First-principles data

titanium tantalum tin sulfide TiTaSnS6 (Cm) by r2SCAN+rVV10 -> density of states within about 0.2 eV of the Fermi level 0.276 states/eV per atom
NiAl7 intermetallic (I4/mmm) by DFT-r2SCAN (remark: doubtful) -> density of states within about 0.2 eV of the Fermi level 0.302 states/eV per atom
europium gold germanide Eu2AuGe (Fm-3m), +0.75% shear deformation between [001] and [110] by LDA (VWN) -> density of states within about 0.2 eV of the Fermi level 2.907 states/eV per atom, mean Fermi velocity 0.931 10⁵ m/s, spin polarisation near the Fermi level 82.66 %, largest spin moment on one atom 6.646 μB
FePt intermetallic (R-3m) by DFT-PBEsol -> density of states within about 0.2 eV of the Fermi level 0.764 states/eV per atom, mean Fermi velocity 4.432 10⁵ m/s, spin polarisation near the Fermi level -49.30 %, largest spin moment on one atom 2.828 μB, orbital moment of the most magnetic element 0.093 μB [experiment: FePt (chemically ordered): ordered moment = 2.8 μB (for Fe, neutron diffraction)]
MnSn2 intermetallic (P4/mmm) by DFT-PBEsol (remark: not the ground state) -> density of states within about 0.2 eV of the Fermi level 0.696 states/eV per atom, mean Fermi velocity 5.086 10⁵ m/s, spin polarisation near the Fermi level -8.91 %, shear modulus (Hill average) 24.76 GPa, Young's modulus (Hill average) 65.41 GPa, elastic constant C11 104.8 GPa
beta-Co by PBEsol+SOC -> density of states within about 0.2 eV of the Fermi level 1.156 states/eV per atom, largest spin moment on one atom 1.635 μB, largest orbital moment on one atom, in size 0.069 μB [experiment: Co (cubic close-packed (fcc), nanocrystalline, Fm-3m): ordered moment = 1.8 μB (film, 21.6 nm, for Co, 300 K, SQUID magnetometry)]
Hf4InGa (Cmmm), +2.4% uniaxial strain along [010], other dimensions held by rSCAN -> density of states within about 0.2 eV of the Fermi level 0.366 states/eV per atom
Nb4GaC2P (P-6m2), at 4.5 GPa by optPBE-vdW -> density of states within about 0.2 eV of the Fermi level 0.382 states/eV per atom
Pt4Ag3Sn intermetallic (I4/mmm), +2.4% isotropic strain within the (110) plane by SG4 (remark: doubtful: the k-mesh, or the interpolation on it, may be too coarse) -> density of states within about 0.2 eV of the Fermi level 0.374 states/eV per atom
Pt2Al3 intermetallic (P-3m1), ε = +2.4% along [0001], all other strain components zero by DFT-HSE06 -> density of states within about 0.2 eV of the Fermi level 0.150 states/eV per atom, energy relative to the unstrained cell 8.626 meV/atom, uniaxial stress, positive in tension 6.992 GPa
ZrGaMg2 (I4/mmm), on the lattice of ZrGaAl2 by DFT-r2SCAN -> density of states within about 0.2 eV of the Fermi level 0.843 states/eV per atom, mean Fermi velocity 3.881 10⁵ m/s
Co3AuSn6 intermetallic (R-3m) by HSEsol -> density of states within about 0.2 eV of the Fermi level 0.340 states/eV per atom
iron gallium silicide Fe4Ga3Si (Im-3m) by MS2 -> density of states within about 0.2 eV of the Fermi level 1.044 states/eV per atom, spin polarisation near the Fermi level -16.45 %, largest spin moment on one atom 1.417 μB
scandium tin antimonide Sc2SnSb (Cmcm) by DFT (LDA) -> density of states within about 0.2 eV of the Fermi level 0.422 states/eV per atom
scandium carbide Sc5C (R-3m), +4.5% shear deformation between [11-20] and [1-100] by DFT-r2SCAN -> density of states within about 0.2 eV of the Fermi level 1.356 states/eV per atom, energy relative to the unstrained cell 5.999 meV/atom, shear stress 1.965 GPa
niobium aluminum carbide Nb5AlC2 (P-6m2), lattice fixed to that of Zr5AlC2 by MN12-SX -> density of states within about 0.2 eV of the Fermi level 0.591 states/eV per atom
iron silicide Fe5Si (P-3m1) by PBEsol+SOC -> density of states within about 0.2 eV of the Fermi level 0.833 states/eV per atom, largest spin moment on one atom 2.398 μB, largest orbital moment on one atom, in size 0.053 μB
Zr2Pt3 (Cmcm) by DFT-r2SCAN -> density of states within about 0.2 eV of the Fermi level 0.482 states/eV per atom
GaSn (P-6m2) by MS2 -> density of states within about 0.2 eV of the Fermi level 0.492 states/eV per atom
L12 Ni3Sn (Pm-3m), +2.4% uniaxial strain along [001], other dimensions held by DFT (LDA) (remark: doubtful: the average over energy may be far from the value at the Fermi level itself, and can even change the other way) -> density of states within about 0.2 eV of the Fermi level 0.721 states/eV per atom
manganese iron gallium oxide Mn6FeGaO2 (Fm-3m) by rMS-RPBEl -> density of states within about 0.2 eV of the Fermi level 0.409 states/eV per atom, spin polarisation near the Fermi level -41.10 %, largest spin moment on one atom 3.043 μB
ZrMoSe2Te2 (P-3m1) by v2-sregTM (remark: doubtful) -> density of states within about 0.2 eV of the Fermi level 0.549 states/eV per atom
Zr2Ir2Al3Ga intermetallic (Cm), +3% biaxial (010) strain at constant perpendicular cell length by DFT-r2SCAN -> density of states within about 0.2 eV of the Fermi level 0.418 states/eV per atom, energy relative to the unstrained cell 28.51 meV/atom, mean in-plane stress, positive in tension 8.434 GPa
TiCoCu (I4mm), +2.4% biaxial strain in the (001) plane by LDA (VWN) -> density of states within about 0.2 eV of the Fermi level 0.818 states/eV per atom, mean Fermi velocity 1.987 10⁵ m/s, spin polarisation near the Fermi level -9.07 %, largest spin moment on one atom 0.417 μB
Mg2Y3In intermetallic (P-3m1) by DFT-r2SCAN -> density of states within about 0.2 eV of the Fermi level 0.792 states/eV per atom, shear modulus (Hill average) 32.27 GPa, Young's modulus (Hill average) 80.07 GPa, elastic constant C11 111.3 GPa, elastic constant C12 29.32 GPa, elastic constant C13 15.25 GPa
B4N3As (Amm2) by DFT-r2SCAN -> density of states within about 0.2 eV of the Fermi level 0.013 states/eV per atom
AuBi intermetallic (Pmma) by rev-vdW-DF2 -> density of states within about 0.2 eV of the Fermi level 0.487 states/eV per atom
Dy4SiSe3 (I4/mmm) by DFT-HSE06 -> density of states within about 0.2 eV of the Fermi level 0.934 states/eV per atom, spin polarisation near the Fermi level -83.28 %, largest spin moment on one atom 5.027 μB
NiAgAl3 intermetallic (Cm), lattice fixed to that of NiAgIr3 by DFT (LDA) -> density of states within about 0.2 eV of the Fermi level 0.401 states/eV per atom
Ca2LaPt2PdGa3 (Amm2), at 6 GPa by SG4 -> density of states within about 0.2 eV of the Fermi level 0.542 states/eV per atom
nickel tin antimonide Ni5SnSb (P4/mmm) by optPBE-vdW -> density of states within about 0.2 eV of the Fermi level 0.560 states/eV per atom
Ti2Ag2CoCuAl2 (P-4m2), lattice fixed to that of Ti2Rh2CoCuAl2 by DFT-PBEsol -> density of states within about 0.2 eV of the Fermi level 0.563 states/eV per atom